Simulation summary

Compound  Space group  System  Method  V/N [A^3/atom]  observed
TaMoN  P4/nmm  -  DFT (PBEsol)  12.1  volume 12.34 Å³/atom (diffraction)
PtAl₄Sn  P4/mmm  -  optB88-vdW  20.5  -
Ca₃Mg₄Ag₂La₃  Imm2  -  DFT (PBEsol)  28.2  -
YAg2Al3  P6/mmm  -  DFT (r2SCAN)  18.6  -
BaSr₂Zn₃O₆  C2  pressurized to 3 GPa  rigid-ion Morse (force field)  15.3  -
kesterite-type Ag₂ZnGeSe₄  -  -  hybrid DFT (HSE06)  25.1  -
Sr₂CaIn₃Bi₆  C2/m  -  HISS+SOC  31.0  -
Li₃UO₄  I4/mmm  -  HISS  10.3  -
Ba₂CuAgCd₂S₅  Cm  -  SG4  22.5  -
LiHgI₃  C2/m  -  HSE06+D3(BJ)  34.1  -
ScCu₄Zn  F-43m  -  hybrid DFT (HSE06)  14.0  -
BaAl3Si  I4mm  -  PET-MAD-S 1.6 (machine-learned potential)  22.3  -
TiS  P-6m2  -  GFN1-xTB (tight binding)  15.7  TiS (R-3m): volume 14.86 Å³/atom (diffraction)
Ba₂In₂O₅  Ima2  -  DFT (PBEsol)  16.8  volume 16.97 Å³/atom (diffraction)
CdCN₂  R-3m  -1% biaxial strain parallel to (0001)  DFT (PBEsol)  12.8  unstrained CdCN2 (R-3m): volume 13.10 Å³/atom (diffraction)
Ti₃Ir₂NiGa₃  P-62m  -  optPBE-vdW  15.0  -
ordered AlP₀.₄As₀.₆  Cm  pressurized to 6 GPa  GFN1-xTB (tight binding)  20.0  -
CaAl2SnO6  R3  -  DFT (r2SCAN)  10.3  -
GaAl₃N₃P  Amm2  pressurized to 1.5 GPa  DFT (PBEsol)  12.6  -
Cs₃F₂Cl  P-3m1  -  WC  30.1  -
AgLaO₂  P6₃/mmc  -  r2SCAN+D4  15.8  -
MgWSe₄  C2/c  -  r2SCAN+rVV10  24.9  -
ScZrNi2  Fm-3m  -  DFT (PBEsol)  15.6  -
ordered ZnGa₀.₅Al₀.₅  C2/m  pressurized to 8 GPa  HISS  14.6  -